Computed values

Crystal; Symmetry; Case; Method; Remark; Result; expt.
molybdenum disulfide; -; isolated sheet, biaxially strained in plane by -0.8%; DFT-r2SCAN; -; "energy relative to the unstrained cell 2.361 meV/atom; mean in-plane stress, positive in tension -1.450 N/m"; -
trigonal TlBaSiH; P3m1; -; DFT-PBE; -; formation energy -0.20 eV per atom; -
monoclinic Sn2Ge2SSe3; Pm; strained +2.25% in shear between [001] and [100]; rVV10; -; calculated band gap 0.74 eV; -
antimony oxysulfide; -; isolated sheet, uniaxial strain εyy = +4.8%, y in-plane and ⊥ shortest lattice vector; PBEsol+D3; -; "energy relative to the unstrained cell 7.264 meV/atom; uniaxial stress, positive in tension 1.099 N/m"; -
tetragonal MoGeSi; P4mm; -; MACE-MPA-0 (machine-learned potential); -; "shear modulus (Hill average) 141.8 GPa; Young's modulus (Hill average) 340.9 GPa; elastic constant C11 383.0 GPa; elastic constant C12 109.4 GPa; elastic constant C13 101.4 GPa; elastic constant C33 332.2 GPa"; -
rhombohedral InY3N4; R-3m; -; DFT-r2SCAN; -; lowest optical phonon at the zone centre (negative if imaginary) 86.84 cm⁻¹; -
cubic HfOSe; F-43m; -; MACE-MPA-0 (machine-learned potential); -; formation energy -1.62 eV per atom; -
trigonal MoNbN2; P-3m1; strained +4.5% in shear between [1-100] and [0001]; WC; -; density of states within about 0.2 eV of the Fermi level 0.392 states/eV per atom; -
monoclinic SnVS3Se; P2_1/m; +1.5% [001] uniaxial strain, lateral dimensions fixed; PBE+D3(BJ); -; "mean distance to the nearest neighbour 2.438 Å; shortest distance from Sn to its first shell of neighbours 2.544 Å; longest distance from Sn to its first shell of neighbours 2.717 Å"; -
tetragonal FeLuBC; P4mm; -; DFT-PBEsol; -; "density 9.380 g/cm³; mean distance to the nearest neighbour 1.875 Å; lattice constant a 3.432 Å; lattice constant c 7.624 Å; mean distance from the Lu site to its first shell of neighbours 2.617 Å"; -
monoclinic GaIn2N3; Cm; +2.4% [001] uniaxial strain, lateral dimensions fixed; PET-MAD-S 1.6+D3(BJ) (machine-learned potential); -; "energy relative to the unstrained cell 6.039 meV/atom; uniaxial stress, positive in tension 5.702 GPa"; -
monoclinic GeSiO4; C2; -; DFT-PBE; -; "lattice constant a 5.032 Å; lattice constant b 8.968 Å; lattice constant c 8.514 Å; density 2.848 g/cm³; mean distance to the nearest neighbour 1.654 Å; β of the conventional cell 91.27 °"; -
monoclinic Ta2YLuO8; C2; -; SevenNet-l3i5+D3(BJ) (machine-learned potential); -; volume 12.1 Å³ per atom; -
LaCrTeO6; P-31c; -; HSE03; -; largest spin moment on one atom 2.847 μB; -
monoclinic hafnium oxide; -; -; DFT-PBEsol; -; "density 10.17 g/cm³; mean distance to the nearest neighbour 2.080 Å; lattice constant a 5.104 Å; lattice constant b 5.188 Å; lattice constant c 5.265 Å; β of the conventional cell 99.62 °"; density = 10.108 g/cm³ (monoclinic, baddeleyite type, 298 K, X-ray density), a = 5.117, b = 5.175, c = 5.291 Å (on the paper's own axes)
trigonal NbGaCGe; P3m1; -; MACE-MPA-0 (machine-learned potential); without LO-TO splitting; highest zone-center phonon frequency 439 cm⁻¹; -
cubic Ba4Se3O; Pm-3m; -; DFT-PBE; -; "hole mass (harmonic mean over directions) 1.269 m_e; shear modulus (Hill average) 23.25 GPa; Young's modulus (Hill average) 58.20 GPa; elastic constant C11 84.81 GPa; elastic constant C12 16.15 GPa"; -
rhombohedral InGaN2; R-3m; -; DFT-PBE; -; volume 11.4 Å³ per atom; -
orthorhombic NbVO4; Cmmm; -; DFT-PBEsol; -; "density of states within about 0.2 eV of the Fermi level 0.564 states/eV per atom; spin polarisation near the Fermi level 82.67 %; largest spin moment on one atom 1.486 μB"; -
wurtzite gallium nitride; P6_3mc; +2% biaxial strain parallel to (0001), zero out-of-plane strain; PET-OMat-S (machine-learned potential); -; "energy relative to the unstrained cell 12.44 meV/atom; mean in-plane stress, positive in tension 7.948 GPa"; -
monoclinic Cd4Se3Te; Cm; -; DFT-PBE; -; calculated smallest direct gap 0.493 eV; -
alpha-copper indium diselenide; -; (001) plane strained biaxially by +1%; DFT-PBE; -; "lattice constant a 5.928 Å; lattice constant c 11.66 Å; density 5.453 g/cm³; mean distance to the nearest neighbour 2.506 Å; shortest distance from Se to its first shell of neighbours 2.456 Å; longest distance from Se to its first shell of neighbours 2.657 Å"; "unstrained CuInSe2 (I-42d): density = 5.65 g/cm³ (298 K); unstrained CuInSe2 (chalcopyrite, I-42d): a = 5.8, c = 11.5 Å"
hexagonal FeLaGe; P-62m; -; SevenNet-0 (machine-learned potential); -; bulk modulus 56 GPa; -
willemite-II silicon nitride; -; -; PET-OMAD-S (machine-learned potential); -; formation energy -1.17 eV per atom; Si3N4 (β, P63): formation enthalpy = -827.8 kJ/mol